DFT results

Formula; Symmetry; Case; Method; Remark; Result; measured
Si3C; R3m; at 5 GPa; DFT-PBEsol; -; "density of states within about 0.2 eV of the Fermi level 0.233 states/eV per atom; mean Fermi velocity 8.734 10⁵ m/s; Drude plasma energy (mean over directions) 6.081 eV; Drude plasma energy (in the basal plane) 6.298 eV; Drude plasma energy (along c) 5.621 eV; resistivity times mean free path, ρλ (mean over directions) 12.41 10⁻¹⁶ Ω m²"; -
TlIrTe2; P-3m1; -; optB88-vdW; -; bulk modulus 50 GPa; -
Ga2SiTe; I-42d; +2% axial strain in the [001] direction; PBEsol+D3; -; theoretical smallest direct gap 0.909 eV; -
HfMnCl6; R-3; -; hybrid DFT (HSE06); -; net moment 0.62 μB per atom; -
Sc2GeSe4; C2/m; -; revPBE0; -; theoretical smallest direct gap 2.243 eV; -
Sn3Al3Sr2BaH3; R3; -; DFT-PBEsol; -; elastic Debye temperature 312.1 K; -
ScAs3Se4Te2; Cm; -; DFT (LDA); doubtful: the gap is so narrow that the bands may be inverted; mean electron mass 0.29 electron masses; -
AlAuSSe; Pm; -; HSE06+D3(BJ); -; energy of formation -0.40 eV per atom; -
Ga2SeTe2; Cc; -; DFT (r2SCAN); -; static permittivity 11.4; -
AlGaBAs3; P3m1; external pressure of 10 GPa; DFT-PBEsol; without LO-TO splitting; top optical phonon 674 cm⁻¹; -
Be4Se3S; I4mm; -; DFT (r2SCAN); doubtful: it includes the strain energy of another functional's geometry; energy of mixing from BeSe and BeS in the P4/nmm structure 2.812 meV/atom; -
In5AgLa; P4/mmm; -; HSEsol; -; theoretical band gap 0.00 eV; -
ZnNiPtHf; F-43m; (111) biaxial strain, ε = +1%; DFT (r2SCAN); -; "density of states within about 0.2 eV of the Fermi level 0.531 states/eV per atom; mean Fermi velocity 5.445 10⁵ m/s; energy relative to the unstrained cell 2.432 meV/atom; mean in-plane stress, positive in tension 2.574 GPa"; -
Ta6C5; C2/m; (001) biaxial strain, ε = +2%; DFT (r2SCAN); -; "density of states within about 0.4 eV of the Fermi level 0.313 states/eV per atom; energy relative to the unstrained cell 15.50 meV/atom; mean in-plane stress, positive in tension 10.04 GPa"; -
Ir6CoFe2; P-31m; (0001) biaxial strain, ε = +4.5%; DFT (r2SCAN); without LO-TO splitting; top optical phonon 286 cm⁻¹; -
RuB2; Pmmn; -; PET-OMAD-S (machine-learned potential); -; volume 8.8 Å³ per atom; volume = 8.97 Å³/atom (diffraction)
GaInHfY; F-43m; -; rev-vdW-DF2; doubtful: it includes the strain energy of another functional's geometry; energy of formation -0.28 eV per atom; -
Li6S2Se; I4/mmm; (001) biaxial strain, ε = +0.75%; DFT-PBEsol; -; "energy relative to the unstrained cell 0.492 meV/atom; mean in-plane stress, positive in tension 0.656 GPa"; -
In2Sc2LuN5; Imm2; -; DFT-PBEsol; without LO-TO splitting; top optical phonon 594 cm⁻¹; -
CoTaGe; P4/nmm; +0.75% axial strain in the [001] direction; DFT (r2SCAN); -; lowest optical phonon at the zone centre (negative if imaginary) 91.26 cm⁻¹; -
Sn3Ge3Se2Te4; Cm; -; hybrid DFT (HSE06); -; theoretical band gap 0.48 eV; -
CrVO4-type InPO4; -; -; hybrid DFT (HSE06); -; energy of formation -2.13 eV per atom; -
Fe2Sr2OS2Cl2; I4/mmm; +2% axial strain in the [001] direction; optB86b-vdW; -; "density of states within about 0.2 eV of the Fermi level 0.392 states/eV per atom; spin polarisation near the Fermi level -79.83 %; largest spin moment on one atom 3.465 μB"; -
HfNH; F-43m; -; DFT-PBEsol; -; "Poisson's ratio (Hill average) 0.284; longitudinal speed of sound in a polycrystal 5.824 km/s; transverse speed of sound in a polycrystal 3.198 km/s; elastic Debye temperature 493.8 K"; -
Sn2ZrS5Se; P3m1; +1.6% equibiaxial strain in (0001), other strain components zero; sX-LDA; -; "theoretical smallest direct gap 1.788 eV; energy relative to the unstrained cell 5.771 meV/atom; mean in-plane stress, positive in tension 2.573 GPa"; -
Cs2CdCl3I; I4mm; -; DFT (LDA); -; bulk modulus 22 GPa; -
Pb5SeTe4; R-3m; -; HSE12s; -; theoretical band gap 1.02 eV; -
TiZr2Se4Te2; C2/m; -; optB86b-vdW; doubtful: it includes the strain energy of another functional's geometry; energy of formation -1.12 eV per atom; -
Cd3HgTe4; I-42m; -; LAK; -; energy of formation -0.47 eV per atom; -
CdCuAgSiSe4; I-4; -; DFT-PBEsol; -; "elastic constant C33 75.80 GPa; elastic constant C44 27.08 GPa; Poisson's ratio (Hill average) 0.359; longitudinal speed of sound in a polycrystal 4.029 km/s; transverse speed of sound in a polycrystal 1.891 km/s; elastic Debye temperature 221.7 K"; -
Si2CGe; Pmn21; +1.2% uniaxial strain along [010]; PET-OMat-S (machine-learned potential); -; volume 15.1 Å³ per atom; -
Na2ScInI6; R3; -; DFT-PBEsol; -; mean electron mass 1.01 electron masses; -